Simulation summary

crystal & symmetry & system & method & remark & result & expt. \\
\hline
SrN & C2/m & - & v2-sregTM & - & density of states within about 0.2 eV of the Fermi energy 0.515 states/eV per atom & - \\
TaWS3Se & P3m1 & - & rVV10 & - & average volume per atom 20 Å³ per atom & - \\
Al$_{2}$CoFe & P4/mmm & P4/mmm order with 67% unlike pairs & LDA & - & magnetic moment 0.1 μB per atom & - \\
HgAg$_{2}$GeSe$_{4}$ & Pmn2$_{1}$ & -1% biaxial strain in the (001) plane & r2SCAN & - & unit-cell parameter a 8.160 Å; cell parameter along the b axis 7.299 Å; c lattice constant 7.054 Å; mass per unit volume 6.362 g cm⁻³; mean NN distance 2.463 Å; shortest center-to-vertex distance in the Hg coordination polyhedron 2.641 Å & - \\
PbCoNb & P-62m & - & OFR2 & doubtful: it includes the strain energy of another functional's geometry & E$_{form}$ 0.3 eV/atom & - \\
Ir$_{2}$Ti & Fd-3m & - & HSE06 & without LO-TO splitting & highest Γ-point phonon frequency 288 cm⁻¹ & - \\
TiSe & P-6m2 & on the lattice of ZrSe & r2SCAN & - & B$_{0}$ 54 GPa & - \\
AgScSrTe$_{3}$ & P2$_{1}$/m & - & PBE0 & - & calculated smallest valence-to-conduction band gap at the same k-point 1.811 eV & - \\
CdAsP & R3m & - & PBEsol & - & single-crystal elastic constant C44 8.22 GPa; Poisson's ratio (Voigt–Reuss–Hill average) 0.395; longitudinal sound velocity v$_{l}$ (polycrystalline) 3.278 km/s; transverse acoustic velocity v$_{T}$ in polycrystalline form 1.364 km/s; Debye temperature (elastic) 169.1 K & - \\
Ga$_{5}$Y$_{3}$O$_{12}$ & Ia-3d & - & SevenNet-0 (machine-learned potential) & - & G$_{Hill}$ 73.43 GPa; E$_{VRH}$ 189.7 GPa; single-crystal elastic constant C11 242.9 GPa; single-crystal elastic constant C12 106.6 GPa; single-crystal elastic constant C44 77.14 GPa; Poisson's ratio (Voigt–Reuss–Hill average) 0.292 & shear modulus 92 GPa (garnet, single crystal, average from measured elastic constants, Brillouin scattering), Young's modulus 235 GPa (garnet, single crystal, average from measured elastic constants, Brillouin scattering), C11 290.3 GPa (garnet, single crystal, 300 K), C12 117.3 GPa (ultrasonic velocities), C44 95.5 GPa (garnet), Poisson's ratio 0.28 (garnet, single crystal, average from measured elastic constants, Brillouin scattering) \\
BiPO$_{4}$ & I4$_{1}$/a & - & r2SCAN & - & E$_{form}$ -2.1 eV/atom & BiPO4 (monoclinic, P21/c): formation enthalpy -1173 kJ/mol \\
NiPtCo$_{2}$Fe$_{6}$ & P4mm & - & PBEsol & - & average volume per atom 12 Å³ per atom & - \\
Zr$_{3}$Hf$_{2}$N$_{5}$ & I4/mmm & - & vdW-DF & doubtful: it includes the strain energy of another functional's geometry & E$_{form}$ -1.9 eV/atom & - \\
Ni$_{4}$PtFe$_{3}$ & Pmmm & +1% uniaxial strain along [100] & PBEsol & - & calculated bandgap 0.0 eV & - \\
Cu2InAlS2Se2 & P1 & at 3 GPa & HSE06 & - & calculated smallest valence-to-conduction band gap at the same k-point 1.929 eV; hole effective mass m$_{h}$* harmonically averaged over directions 0.481 m0 & - \\
C8H4P2 & P21/c & - & TASK & - & hole effective mass m$_{h}$* harmonically averaged over directions 1.887 m0 & - \\
Zn$_{6}$STe$_{5}$ & C2/m & - & PBEsol & - & average volume per atom 22 Å³ per atom & - \\
C$_{20}$H$_{10}$N$_{2}$ & P-1 & at 4 GPa & HSE06+D3 & doubtful: the cell isn't fully relaxed & average volume per atom 9 Å³ per atom & C20H10N2 (P-1) at ambient pressure: volume 10.24 Å³/atom (100 K, diffraction) \\
TiNbCu4Al2 & P4/mmm & +1% biaxial strain in the (001) plane & r2SCAN & - & average volume per atom 14 Å³ per atom & - \\
In$_{4}$NPSb$_{2}$ & P3m1 & - & PBEsol & - & density of states within about 0.2 eV of the Fermi energy 0.203 states/eV per atom & - \\
tetragonal VLaO$_{4}$ & I4$_{1}$/amd & -1% uniaxial strain along [100] & HSE06+BSE & doubtful & lowest direct exciton binding energy 1.045 eV; excitation energy of the lowest-lying bright excitonic state 3.965 eV; real part of the complex refractive index at 589 nm with excitonic effects 2.116 & - \\
RbCl3 & R-3m & - & vdW-DF-cx & - & single-crystal elastic constant C11 10.60 GPa; single-crystal elastic constant C12 9.77 GPa; single-crystal elastic constant C13 9.49 GPa; single-crystal elastic constant C33 15.89 GPa; single-crystal elastic constant C44 -1.53 GPa & - \\
fcc Ar & Fm-3m & - & HSE06+D3 & - & mass per unit volume 1.560 g cm⁻³; mean NN distance 3.918 Å; unit-cell parameter a 5.541 Å; shortest Ar–X distance (X any atom) 3.918 Å & density 1.65 g/cm³ (fcc), a = 5.31 Å (fcc, 4 K) \\
HgCu$_{2}$SiS$_{3}$Se & Cm & - & LDA & - & E$_{form}$ -0.5 eV/atom & - \\
BaNiBr6 & R-3m & - & PBEsol & - & average volume per atom 27 Å³ per atom & - \\
Cu$_{2}$AgScF$_{8}$ & I-4 & +3.6% biaxial strain in the (001) plane, other dimensions held & PBE0 & - & magnetic moment 0.2 μB per atom & - \\
MgZnSi & P63/mmc & - & PET-OMat-S (machine-learned potential) & without LO-TO splitting & highest Γ-point phonon frequency 352 cm⁻¹ & - \\
SO$_{2}$ & Aea2 & at 0.5 GPa & r2SCAN+D3(BJ) & - & average volume per atom 16 Å³ per atom & SO2 (Aea2) at ambient pressure: volume 18.45 Å³/atom (143 K, diffraction) \\
Hg$_{3}$Mg$_{2}$Te$_{5}$ & I-4m2 & -0.8% biaxial strain in the (001) plane & PBEsol & - & strain energy 0.526 meV/atom; average in-plane stress (σ$_{xx}$ + σ$_{yy}$)/2 (tensile > 0) -0.308 GPa & - \\
ZrHfCSi & R3m & - & SevenNet-l3i5 (machine-learned potential) & - & average volume per atom 16 Å³ per atom & - \\
Mn$_{2}$GeCl$_{6}$ & C2/m & - & HISS & doubtful & CBM effective mass 0.88 m0 & - \\
Sn$_{3}$Ga$_{2}$Cd$_{2}$ & P1 & - & HSE12 & doubtful: it includes the strain energy of another functional's geometry & total energy with respect to the P-1 configuration with 50% unlike-atom pairs 1.060 meV/atom & - \\